Measurements on Cd0.25Zn0.75S (alloy, P63mc) find a band gap of 3.2 eV (film, optical absorption). CdZn3S4 (space group P3m1) (+2.4% uniaxial strain along [0001], other dimensions held) was studied in GLLB-SC, where its calculated E<sub>g</sub> (direct) equals 2.618 eV.
Y<sub>2</sub>ScInN<sub>4</sub> (space group I-4m2, #119) was studied in GW (G0W0 from PBEsol), where its calculated E<sub>g</sub> (direct) equals 1.667 eV.
Gd<sub>2</sub>CuO<sub>4</sub> (space group I4/mmm, #139) was studied in GGA-PBEsol (remark: doubtful), where its DOS within ~0.2 eV of E<sub>F</sub> equals 0.110 states/eV per atom and its spin polarization around the Fermi energy equals 6.99 %.
Experimentally, SnO (Cmc21) has a volume of 19.88 Å³/atom (diffraction). Within LDA, SnO (space group Cmc2<sub>1</sub>, #36) (remark: doubtful: it relaxed to a cell whose proportions differ from the given one's by over 8%) is found to have a volume of 16 Å3/atom.
BeCd<sub>2</sub>HgTe<sub>4</sub> (space group Pmm2, #25) was studied in GGA-PBEsol, where its hole effective mass (harmonic mean over directions) equals 0.153 m₀, its Hill-averaged shear modulus G<sub>H</sub> equals 17.51 GPa and its Young's modulus (Voigt–Reuss–Hill average) equals 46.45 GPa.
Zn<sub>2</sub>Al<sub>2</sub>O<sub>5</sub> (space group P6<sub>3</sub>/mmc, #194) (P = 8 GPa) was studied in PBEsol+D3(BJ), where its volume equals 10 Å3/atom.
As measured, unstrained Nb (Im-3m) has a volume of 18.07 Å³/atom (diffraction). Within EAM (force field), Nb (+0.75% isotropic strain within the (001) plane) is found to have a volume of 18 Å3/atom.
Within PET-OMat-S (machine-learned potential), FeAsO<sub>4</sub> (space group Cmcm, #63) is found to have a lowest zone-center optical phonon frequency (negative if imaginary) of 127.3 1/cm.
ZnSiN<sub>2</sub> (space group R-3m, #166) (-1% isotropic strain within the (0001) plane) was studied in GGA-PBEsol, where its elastic strain energy equals 3.316 meV atom⁻¹ and its ⟨σ<sub>∥</sub>⟩ (tension positive) equals -6.332 GPa.
TiTaCo6 (space group P4/mmm) was studied in PET-OMat-S (machine-learned potential), where its lowest zone-center optical phonon frequency (negative if imaginary) equals 138.9 1/cm.
LaYRu<sub>6</sub>Si<sub>4</sub> (space group Pmmm, #47) was studied in PET-OMat-S (machine-learned potential), where its formation energy per atom equals -0.6 eV per atom.
Within LDA, Sc<sub>3</sub>AlN<sub>4</sub> (space group C2/m, #12) (-1.6% isotropic strain within the (001) plane) is found to have a volume of 10 Å3/atom.
Within GGA-PBE, GaAlNP (space group Pmm2, #25) (+1.5% [100] uniaxial strain) (remark: doubtful) is found to have a DOS within ~0.2 eV of E<sub>F</sub> of 0.030 states/eV per atom.
CdHgSSe (space group P3m1) (+1.6% uniaxial strain along [0001]) was studied in MACE-MPA-0 (machine-learned potential), where its lowest zone-center optical phonon frequency (negative if imaginary) equals 29.17 1/cm.
PbBi<sub>2</sub>TiO<sub>6</sub> (space group R3, #146) (+2% isotropic strain within the (0001) plane) was studied in PBE0 (remark: doubtful: the k-points may have missed a band edge, or a crossing of bands), where its calculated E<sub>g</sub> (direct) equals 4.037 eV.
PtNi<sub>3</sub>Si<sub>4</sub> (space group Pm, #6) (+2.4% (010) biaxial strain, out-of-plane dimension fixed) was studied in MACE-MPA-0 (machine-learned potential), where its elastic strain energy equals 15.82 meV atom⁻¹ and its ⟨σ<sub>∥</sub>⟩ (tension positive) equals 7.635 GPa.
Within r2SCAN+rVV10, Ba<sub>2</sub>HfMnO<sub>6</sub> (space group P4/mmm, #123) (remark: not the ground state) is found to have a largest single-site spin moment (m<sub>max</sub>) of 2.514 μ_B.
Within optB88-vdW, W<sub>2</sub>V<sub>2</sub>SeTe<sub>7</sub> (space group Pm, #6) (constrained to the W<sub>2</sub>Mo<sub>2</sub>SeTe<sub>7</sub> lattice) is found to have a DOS within ~0.4 eV of E<sub>F</sub> of 0.553 states/eV per atom.
Within GGA-PBE, LuAlS3 (space group C2/m) is found to have an average S-site bond length (first coordination sphere) of 2.574 Å.
Re<sub>2</sub>WTiTe<sub>8</sub> (space group Pm, #6) was studied in PET-OMat-S (machine-learned potential) (remark: doubtful: it includes the strain energy of another functional's geometry), where its formation energy per atom equals -0.2 eV per atom.
Experiment gives TiSi2 (Fddd) a volume of 14.14 Å³/atom (diffraction). Within LDA, C54 TiSi2 (space group Fddd) is found to have a volume of 14 Å3/atom.
Ni<sub>3</sub>PdSi<sub>4</sub> (space group Pm, #6) (-1.2% [010] uniaxial strain) was studied in GFN1-xTB (tight binding) (remark: doubtful: it relaxed to a cell whose proportions differ from the given one's by over 8%), where its volume equals 14 Å3/atom.
Within r2SCAN+D3(BJ), SnGeSSe<sub>3</sub> (space group P3m1, #156) (+2% [1-100] uniaxial strain) is found to have a volume of 24 Å3/atom.
Within GGA-PBEsol, MgCdZn4O6 (space group P3m1) (+1.5% uniaxial strain along [1-100]) is found to have a volume of 13 Å3/atom.